DFT results

compound & space group & theory & V/N [Å³/atom] & experiment \\
\hline
monoclinic indium orthoniobate & - & HSE & 12.0 & volume = 11.96 Å³/atom (diffraction) \\
Sc$_{5}$Al & P2$_{1}$/m, No. 11 & r²SCAN & 22.9 & - \\
Gd$_{2}$CdSe$_{4}$ & Fd$\bar{3}$m, No. 227 & r²SCAN & 29.5 & - \\
TiMnSn$_{4}$ & P6$_{2}$22, No. 180 & r²SCAN & 21.8 & - \\
lammerite-β (Cu3(AsO4)2) & P21/c & r2SCAN+U & 11.9 & volume = 11.89 Å³/atom (diffraction) \\
cubic cadmium monosulfide & F$\bar{4}$3m, No. 216 & r2SCAN+rVV10 & 25.0 & volume = 24.81 Å³/atom (diffraction) \\
zircon-type yttrium vanadate & - & r²SCAN & 13.3 & volume = 13.28 Å³/atom (diffraction) \\
stannite Cu2CdSnS4 & I-42m & r²SCAN & 21.2 & - \\
cristobalite-type boron orthophosphate & I$\bar{4}$, No. 82 & r2SCAN+rVV10 & 10.3 & volume = 10.38 Å³/atom (diffraction) \\
Mn$_{3}$SnGe$_{2}$ & P6/mmm, No. 191 & r²SCAN & 17.1 & - \\
SrLa$_{2}$Y$_{2}$O$_{7}$ & Cmcm, No. 63 & HSE & 16.0 & - \\
Na5GaGe2 & P21/m & r²SCAN & 26.1 & - \\
Ni5Si & Cmmm & r2SCAN+rVV10 & 10.4 & - \\
strontium thioaluminate (SrAl$_{2}$S$_{4}$) & Fddd, No. 70 & r²SCAN & 23.5 & - \\
hexagonal zirconium monophosphide & P6$_{3}$/mmc, No. 194 & r²SCAN & 18.7 & ZrP (Fm-3m): volume = 18.30 Å³/atom (diffraction) \\
HoCd$_{4}$ & Imma, No. 74 & r²SCAN & 22.9 & - \\